DFT results

With HSE06, we obtain for tetragonal PbMg2GeAs4 (I-4) (remark: without LO-TO splitting) an ω_max(Γ) of 302 cm-1. Calculations on rhombohedral Bi2SSe2 (R-3m) with M06-SX yield a calculated direct gap Eg,dir of 1.038 eV. Calculations on TaBiV2O10 (Amm2) with PET-OMat-S (machine-learned potential) (remark: without LO-TO splitting) yield an ω_max(Γ) of 933 cm-1. With SevenNet-l3i5 (machine-learned potential), we obtain for TaPd5 (Cmmm) a volume of 15.7 Å3/atom. Calculations on KRb3H4Po4 (Imm2) with LDA yield an electronic density of states near the Fermi level (within about 0.4 eV) of 0.412 states/eV per atom. Calculations on CuAgGe2N2O2 (Pm) with r2SCAN+D3(BJ)-ATM yield a formation energy from the elements of -0.59 eV/atom. With r2SCAN, we obtain for tetragonal GaInLa2 (P4/mmm) a volume of 28.9 Å3/atom. With PBEsol, we obtain for tetragonal Cr2HfN (P4/nmm) (remark: without LO-TO splitting) an ω_max(Γ) of 590 cm-1. With HSE06, we obtain for Li3AlGa2O6 (P-31m) a volume of 8.7 Å3/atom. Calculations on orthorhombic Na2AgRbSeS (Imm2) with HSE06 yield a calculated bandgap energy of 1.49 eV. With PET-OMat-S (machine-learned potential), we obtain for orthorhombic Al2Ru3Ti (Cmmm) a shear modulus (VRH average) of 93.48 GPa, an E_VRH of 242.4 GPa, a νH of 0.296, an isotropic aggregate VP of 6.335 km/s, a S-wave velocity of the polycrystalline material of 3.408 km/s and a ΘD (elastic) of 470.8 K. With HSE06, we obtain for orthorhombic AlWO4 (Cmmm) ((010) biaxial strain, ε = +3.6%) a min. optical phonon freq. at Γ (imag. as negative) of -93.47 cm-1. Calculations on RhPtZnCd (Pmmm) with PET-MAD-S 1.6 (machine-learned potential) yield a min. optical phonon freq. at Γ (imag. as negative) of 56.42 cm-1. With r2SCAN+rVV10, we obtain for rhombohedral CdHg4SeTe4 (R3m) (under +3.6% shear between [11-20] and [0001]) a strain energy of 1.461 meV/atom and a σ_shear of 0.392 GPa. Calculations on rhombohedral Zn4HgTe5 (R3m) with PBEsol yield an incompressibility of 48 GPa. With vdW-DF-cx, we obtain for tetragonal AuMnTiHf (P4mm) a min. optical phonon freq. at Γ (imag. as negative) of 79.63 cm-1. With r2SCAN+D3(BJ), we obtain for monoclinic Sc2SrO4 (C2/m) a volume of 13.9 Å3/atom. With PBEsol, we obtain for orthorhombic Cd3HgO4 (Pmmm) (at the lattice parameters of MnCd3O4) a highest Gamma-point phonon wavenumber of the calculated cell of 453.7 cm-1. Calculations on Sc4GeO8 (C2/m) with rigid-ion Morse (force field) yield a volume of 13.0 Å3/atom. When unstrained CeO2 (Fm-3m) is measured, the volume is 13.19 Å³/atom (295 K, diffraction). With PBEsol, we obtain for ceria (CeO2) ((001) biaxial strain, ε = +1%) a volume of 13.3 Å3/atom. With PBEsol, we obtain for CsMgBeBr5 (P1) a min. optical phonon freq. at Γ (imag. as negative) of 28.04 cm-1, an average electronic part of the relative permittivity of 3.004 and an orientationally averaged refractive index in the long-wavelength limit of 1.733. With PET-OMat-S (machine-learned potential), we obtain for tetragonal SnCaP2 (I-42d) (remark: doubtful: the cell is unstable against strain in DFT) a C11 of 107.5 GPa, a C12 of 39.96 GPa, a C13 of 31.95 GPa, a C33 of 23.08 GPa and a C44 of 21.23 GPa. Calculations on rhombohedral SnMgO3 (R32) with LDA yield a volume of 11.0 Å3/atom. Calculations on tetragonal NiPtCo2Cu2 (P4/mmm) with LDA yield an electronic density of states near the Fermi level (within about 0.2 eV) of 1.214 states/eV per atom, an electron spin polarization in an energy window around EF of -66.81 % and a maximum spin magnetic moment on a single atom of 1.664 μ_B.